1. TaVSi (P-62m, #189), neutral antisite vanadium on the Si sublattice (9-fold site), 27-atom cell: DFT-r2SCAN (remark: doubtful) N(E) within ~0.4 eV of E_F 0.546 states/eV per atom, spin polarization near E_F -0.35 %, total spin moment per cell 7.469 μB, max. atomic spin moment m_s 1.030 μB
2. CeCuGe (P6_3/mmc, #194): HISS N(E) within ~0.4 eV of E_F 0.170 states/eV per atom, spin polarization near E_F 30.09 %, max. atomic spin moment m_s 1.001 μB [observed: ordered moment = 1.11 μB (for Ce, 1.5 K, neutron powder diffraction)]
3. TaFe4In (F-43m, #216): DFT-PBEsol N(E) within ~0.4 eV of E_F 0.819 states/eV per atom, spin polarization near E_F -5.23 %, max. atomic spin moment m_s 1.800 μB
4. HgSbAs (P3m1, #156): optB86b-vdW (remark: doubtful) N(E) within ~0.4 eV of E_F 0.312 states/eV per atom
5. Ni2Cu4Al9 (P-3m1, #164), neutral Ni self-interstitial (Ni_i), 45-atom cell: DFT-PBEsol N(E) within ~0.4 eV of E_F 0.234 states/eV per atom
6. Pd3Ag13 (Amm2, #38), substitutional Zn on the Ag site (ZnAg) (site 4 of 7), 1 in 26: DFT-PBEsol N(E) within ~0.4 eV of E_F 0.270 states/eV per atom
7. Ca3In12Sn (P4/mmm), Cd substituting for In (site 1 of 5), 1 in 24: DFT-HSE06 N(E) within ~0.4 eV of E_F 0.417 states/eV per atom
8. AuLi4 (I4/m, #87): DFT-r2SCAN N(E) within ~0.4 eV of E_F 0.324 states/eV per atom